Simulation summary

compound & symmetry & theory & remark & volume [Å³/atom] & measured \\
\hline
orthorhombic MoI$_{2}$ & Cmce, #64 & PBE+U & it relaxed far from the starting structure & 48.2 & volume = 34.64 Å³/atom (diffraction) \\
hcp Zn & P6$_{3}$/mmc, #194 & LDA & - & 13.5 & volume = 15.21 Å³/atom (diffraction) \\
monoclinic Ba$_{6}$BiB$_{3}$S$_{12}$ & P2$_{1}$/c, #14 & rev-vdW-DF2 & - & 25.2 & volume = 25.68 Å³/atom (293 K, diffraction) \\
orthorhombic Bi$_{2}$WO$_{6}$ & Pca2$_{1}$, #29 & B3LYP & - & 14.9 & volume = 13.55 Å³/atom (diffraction) \\
orthorhombic LuNiSi$_{3}$ & Cmmm, #65 & MS2 & - & 15.5 & - \\
orthorhombic HoFeO$_{3}$ & Pnma, #62 & HSE & - & 11.1 & volume = 11.22 Å³/atom (diffraction) \\
cubic YbCd$_{6}$ & I23, #197 & GGA-PBE & - & 23.5 & volume = 22.76 Å³/atom (diffraction) \\
B1 AgCl & - & GGA-PBEsol & - & 20.2 & volume = 21.33 Å³/atom (diffraction) \\
orthorhombic PbVO$_{2}$(SeO$_{3}$)F & Pbca, #61 & GGA-PBEsol & - & 14.3 & volume = 14.46 Å³/atom (293 K, diffraction) \\
monoclinic CeWO$_{4}$Cl & Pc, #7 & RPBE & - & 17.4 & volume = 15.78 Å³/atom (298 K, diffraction) \\
farringtonite Mg$_{3}$(PO$_{4}$)$_{2}$ & P2$_{1}$/c, #14 & r2SCAN+D4 & - & 12.0 & volume = 10.99 Å³/atom (diffraction) \\
CuCd(SeO3)2 & P21/c & r2SCANh & - & 14.2 & volume = 14.13 Å³/atom (293 K, diffraction) \\
Ca5(BO3)3F & Cm & LAK & - & 12.7 & volume = 12.59 Å³/atom (diffraction) \\
tetragonal Cr$_{5}$B$_{3}$ & I4/mcm, #140 & RPBE & - & 9.3 & volume = 9.91 Å³/atom (diffraction) \\
SiI4 & Pa-3 & HSE06+D3 & - & 39.4 & volume = 42.98 Å³/atom (diffraction) \\
monoclinic Sm$_{2}$O$_{3}$ & C2/m, #12 & r2SCAN0 & - & 14.8 & volume = 14.97 Å³/atom (diffraction) \\
Heusler Ru2MnSi & Fm-3m & RPBE & - & 13.1 & - \\
Ba3GeS5 & Pnma & r2SCAN-L & - & 27.8 & volume = 27.49 Å³/atom (296 K, diffraction) \\
C15 LaRu2 & Fd-3m & rev-vdW-DF2 & - & 18.7 & volume = 19.10 Å³/atom (diffraction) \\
Ba2YInTe5 & Cmc21 & vdW-DF-cx & - & 35.1 & volume = 35.49 Å³/atom (153 K, diffraction) \\
tetragonal RbPb$_{2}$Br$_{5}$ & I4/mcm, #140 & revPBE+D3 & - & 32.2 & volume = 32.05 Å³/atom (diffraction) \\
H-phase Ti$_{2}$CS & - & LAK & - & 12.8 & volume = 12.49 Å³/atom (diffraction) \\
KF & Fm-3m & MACE-MPA-0 (a learned potential that was trained on PBE), at its own relaxed structure and not DFT's & - & 19.9 & volume = 19.11 Å³/atom (diffraction) \\
monoclinic AsSeI & P2$_{1}$/c, #14 & rVV10 & - & 31.3 & volume = 30.09 Å³/atom (diffraction) \\
cubic SrF$_{2}$ & - & rev-vdW-DF2 & - & 16.3 & volume = 16.26 Å³/atom (diffraction) \\
Hf$_{2}$SnC MAX phase & - & vdW-DF-cx & - & 17.0 & - \\
monoclinic TaCl$_{4}$ & C2/m, #12 & GGA-PBEsol & - & 26.8 & volume = 24.57 Å³/atom (diffraction) \\
α-MnAs & - & PET-OMATPES (a learned potential that was trained on r2SCAN), at its own relaxed structure and not DFT's & - & 17.4 & MnAs (Pnma): volume = 16.73 Å³/atom (diffraction) \\
orthorhombic LuSi & Cmcm, #63 & MACE-MPA-0 (a learned potential that was trained on PBE), at its own relaxed structure and not DFT's & - & 20.5 & - \\
NaCl-type CeN & - & RPBE & - & 16.5 & volume = 15.73 Å³/atom (diffraction) \\
V$_{2}$AlC MAX phase & P6$_{3}$/mmc, #194 & vdW-DF3-opt2 & - & 11.8 & - \\
Y-124 (Ba$_{2}$YCu$_{4}$O$_{8}$) & - & rVV10 & - & 13.9 & volume = 13.47 Å³/atom (diffraction) \\